Computed values

[hybrid DFT (HSE06)] trigonal LuInPbCl6 in P312, trigonal: density ρ = 3.818 g/cm3, average nearest-neighbor distance ⟨d_NN⟩ = 2.714 angstrom, length of lattice vector a = 7.255 angstrom, unit cell dimension c = 6.771 angstrom, average of the 6 shortest interatomic distances from the Lu site = 2.609 angstrom
[hybrid DFT (HSE06)] tetragonal Au2AsPS8 in P-4, tetragonal: calculated E_g^dir = 1.541 eV
[rVV10] triclinic C32H30O8S2 in P-1, triclinic: length of lattice vector a = 5.021 angstrom, b-axis lattice constant = 10.40 angstrom, unit cell dimension c = 13.40 angstrom, density ρ = 1.474 g/cm3, average nearest-neighbor distance ⟨d_NN⟩ = 1.164 angstrom, minimum first-shell coordination distance d_min of C = 1.087 angstrom [experiment: a = 5.055, b = 10.551, c = 13.479 Å (single crystal, 100 K, single-crystal X-ray diffraction, on the paper's own axes)]
[r2SCAN+SOC] trigonal Lu3TiSn2N2 in P3m1, trigonal: volume = 17.7 A^3/atom
[MS0] cubic perovskite SrNbO3 in Pm-3m, cubic, P = 15 GPa: volume = 12.3 A^3/atom [experiment: SrNbO3 (Pnma) at ambient pressure: volume 13.07 Å³/atom (diffraction)]
[PBEsol+D3(BJ)] tetragonal NaClF in I4/mmm, tetragonal, (110)-plane biaxial strain: +1.6%: hole effective mass (harmonic mean over directions) = 1.790 mₑ
[optB88-vdW] wurtzite LiBr, P = 4.5 GPa: calculated band gap = 5.42 eV [experiment: LiBr (NaCl structure, Fm-3m) at ambient pressure: band gap 7.95 eV]
[DFT (PBEsol)] Ti4AuAl3 in P4/mmm (remark: without LO-TO splitting): highest phonon wavenumber at q = 0 (without LO–TO splitting) = 318 cm⁻¹
[DFT (r2SCAN)] Zr4Co5Ag3Sn4 in P-43m: ΔE_f = -0.17 eV per atom
[DFT (r2SCAN)] LaCoNb2O7Br in P4/mmm: magnetic moment = 0.25 μB per atom
[hybrid DFT (HSE06)] tetragonal Mn5Fe2Pd7 in P4/mmm, tetragonal, in the unit cell of Mn5Fe2Ni7: electronic density of states near the Fermi level (within about 0.4 eV) = 0.345 states/eV per atom, spin polarization near the Fermi level = -41.61 %, highest spin moment of any atom = 4.254 μB
[hybrid DFT (HSE06)] triclinic NaLi3O4 in P1, triclinic, chemically ordered, Cm (remark: doubtful: the cells may differ in a second way, such as a distortion that only some of them made, so their differences needn't come from the stated change): calculated band gap = 4.24 eV
[DFT (PBEsol)] rhombohedral LaNi2TaO6 in R3, rhombohedral: c13 = 103.0 GPa, c33 = 179.8 GPa, c44 = 56.64 GPa, highest spin moment of any atom = 1.315 μB, Hill-averaged Poisson ratio = 0.333, aggregate compressional wave velocity V_P = 5.263 km/s
[DFT (PBEsol)] tetragonal U2CoC2 in I4/mmm, tetragonal: lowest zone-center optical phonon frequency (negative if imaginary) = 82.65 cm⁻¹
[DFT (r2SCAN)] monoclinic Si2GeC3 in Cm, monoclinic, (100)-plane biaxial strain: -0.8% (remark: doubtful): average electron effective mass = 0.41 mₑ
[PET-OMat-S (machine-learned potential)] hexagonal SrSc2HfO6 in P-6m2, hexagonal: lowest zone-center optical phonon frequency (negative if imaginary) = -282.1 cm⁻¹
[hybrid DFT (HSE06)] Pb3SeO6 in R-3: calculated band gap = 2.91 eV
[DFT (PBEsol)] KFeSe2 in C2/c, -0.75% biaxial strain in the (001) plane: magnetic moment = 0.00 μB per atom
[HISS] orthorhombic FeCo2Pt5 in Cmmm, orthorhombic: electronic density of states near the Fermi level (within about 0.2 eV) = 0.295 states/eV per atom, spin polarization near the Fermi level = -15.88 %, highest spin moment of any atom = 3.697 μB
[TASK] tetragonal ZrTiO4 in P-421m, tetragonal, under uniaxial strain of +1% in the [001] direction: hole effective mass (harmonic mean over directions) = 2.503 mₑ
[SCAN] hexagonal Pd2Ge in P63/mmc, hexagonal: electronic density of states near the Fermi level (within about 0.2 eV) = 0.488 states/eV per atom
[mTASK] Fr2PtF6 in Fm-3m: average electron effective mass = 5.74 mₑ
[DFT (r2SCAN)] tetragonal PtAu4Mg4 in I4/mmm, tetragonal: electronic density of states near the Fermi level (within about 0.2 eV) = 0.316 states/eV per atom
[mBEEF] monoclinic Sr5BiPO2 in Cm, monoclinic, in the unit cell of Ba5BiPO2: calculated E_g^dir = 1.325 eV
[r2SCAN+SOC] rhombohedral Nb2GaAl3 in R-3m, rhombohedral (remark: doubtful): electronic density of states near the Fermi level (within about 0.2 eV) = 0.567 states/eV per atom
[hybrid DFT (HSE06)] tetragonal Au2AgSb in P4/mmm, tetragonal, in the unit cell of Pd2AgSb: electronic density of states near the Fermi level (within about 0.2 eV) = 0.224 states/eV per atom, ⟨v_F⟩ = 12.50 10⁵ m/s, c11 = 237.3 GPa, c12 = 141.1 GPa, c13 = 209.7 GPa, c33 = 206.0 GPa
[MACE-MPA-0+D3(BJ) (machine-learned potential)] trigonal ScAl6GaN8 in P3m1, trigonal, under uniaxial strain of +2.4% in the [0001] direction: volume = 11.2 A^3/atom
[PET-MAD-S 1.6 (machine-learned potential)] BaSrSc2F10 in C2: volume = 18.0 A^3/atom
[hybrid DFT (HSE06)] LiNbO3-type MgTiO3 in R3c, rhombohedral, (0001)-plane biaxial strain: +2%: calculated band gap = 5.14 eV [experiment: unstrained MgTiO3 (R-3): band gap 3.7 eV (298 K)]
[DFT (r2SCAN)] Mn2CoPtNi2 in P4mm (remark: doubtful): ΔE_f = -0.21 eV per atom
[PET-MAD-S 1.6 (machine-learned potential)] NaCl-type InTe, under uniaxial strain of -2% in the [110] direction: volume = 30.1 A^3/atom [experiment: unstrained InTe (Fm-3m): volume 29.22 Å³/atom (diffraction)]
[HSE12s] orthorhombic Mg4SSe2Te in C222, orthorhombic, under uniaxial strain of +0.8% in the [001] direction: calculated band gap = 3.22 eV